## cubic ordered KTa$_{0.5}$Nb$_{0.5}$O$_{3}$ (#225)
WC results
electron effective mass m*: 0.39 m0

## monoclinic Na$_{2}$BeSiO$_{4}$ (#7)
DFT-PBEsol results
formation energy per atom: -2.5 eV/atom

## CdI2-type FeBr$_{2}$ (#164)
hybrid DFT (HSE06) results
remark: doubtful: the run may have ended in a false, metastable or unconverged electronic or spin state
largest on-site spin moment: 3.634 μB
lab value: ordered moment 4.4 μB (CdI2-type, for Fe)

## monoclinic Ga$_{6}$Al$_{2}$NP$_{7}$ (#6)
GFN1-xTB (tight binding) results
bulk modulus B$_{0}$: 70 GPa

## TaMnFe4 (P-6m2), on the lattice of VMnFe4
DFT-PBEsol results
remark: doubtful
mean nearest-neighbour distance: 2.355 Å
average distance from the Ta site to its 16 nearest neighbors: 2.731 Å

## tetragonal BeZnO$_{2}$ (#122)
DFT-PBE results
mean atomic volume: 9 Å³ per atom

## orthorhombic PbCd$_{2}$Se$_{3}$ (#44)
DFT-PBE results
formation energy per atom: -0.5 eV/atom

## GeSe, sheet
MS2 results
E$_{vac}$ − E$_{CBM}$: 3.3 eV

## Mg2Zn2S3Se (P3m1)
SevenNet-l3i5 (machine-learned potential) results
mean atomic volume: 23 Å³ per atom

## orthorhombic Al$_{3}$B$_{5}$N$_{8}$ (#25), at 1 GPa
hybrid DFT (HSE06) results
calculated band gap: 4.2 eV

## tetragonal ordered WGe$_{0.5}$Si$_{1.5}$ (#109), +1% uniaxial strain along [001]
DFT (r2SCAN) results
length of lattice vector a: 4.579 Å
unit-cell parameter c: 15.94 Å
theoretical density: 10.43 g/cm3
mean nearest-neighbour distance: 2.613 Å
shortest Si–X distance (X in the first shell): 2.590 Å
d$_{max}$ from Si to its first coordination shell: 2.708 Å

## Pb2TiSnO6 (Pmm2), +5.4% shear strain between [010] and [001]
DFT-PBEsol results
electron effective mass m*: 0.57 m0